DFT results

WMoGe2Si2 [P4mm] by r2SCAN → DOS within ~0.2 eV of EF 0.099 states/eV per atom
Bi2MnY [No. 139] by PBE → formation energy per atom -0.3 eV/atom
WNbS2Te2 [No. 187], [11-20], [1-100] shear strain component = +5.4% by PBE+D3(BJ) → nearest-neighbor distance averaged over all atoms 2.585 angstrom, minimum distance from S to its nearest neighbors 2.464 angstrom, maximum first-shell S–neighbour separation r_max 2.506 angstrom
cubic perovskite VSrO3, +2.4% (110) biaxial strain, out-of-plane dimension fixed by SevenNet-0 (machine-learned potential) → E_strain 12.17 meV/atom, avg. in-plane stress (+ = tension) 6.602 GPa
TaCaB4C4 [No. 83] by PBE → DOS within ~0.2 eV of EF 0.149 states/eV per atom
Tl3Gd [No. 221] by PBE → highest spin moment of any atom 6.767 Bohr magnetons, VRH Poisson's ratio 0.334, longitudinal sound velocity vl (polycrystalline) 2.387 km/s, transverse wave speed cT in a polycrystalline solid 1.192 km/s, Debye temperature from elastic constants 131.5 K
α-KHF2 [No. 140], -0.75% [100] uniaxial strain by HSE06@PBE → calculated min. direct gap 9.114 eV
NiPdCo [No. 156] by PBE → a-axis length 2.631 angstrom, c-axis length 6.305 angstrom, mass density 9.841 g/cm³, nearest-neighbor distance averaged over all atoms 2.509 angstrom
VSe [No. 166] by PBE → magnetic moment 0.0 μB/atom
FeCo3 [P4/mmm] by PBE → a-axis length 2.509 angstrom, c-axis length 7.136 angstrom, mass density 8.600 g/cm³, nearest-neighbor distance averaged over all atoms 2.485 angstrom, minimum distance from Fe to its nearest neighbors 2.509 angstrom, maximum first-shell Fe–neighbour separation r_max 2.556 angstrom
Ni5Ca [No. 191] by PBE → magnetic moment 0.3 μB/atom
α-GeTe, external pressure of 2 GPa by optB88-vdW → volume 27 Å³ per atom [experiment: GeTe (Fm-3m) at ambient pressure: volume 26.81 Å³/atom (diffraction)]
Mg4TeSSe2 [Pm] by AM05 → mh* (harmonic average over directions) 0.525 m₀
Al2NP [P-3m1] by vdW-DF-cx → DOS within ~0.2 eV of EF 0.298 states/eV per atom, mean Fermi speed 9.811 10⁵ m/s
L12 Rh3Th by LDA → bulk elastic modulus 209 GPa
PbSi4C4Sn [No. 156] by PBE → formation energy per atom 0.3 eV/atom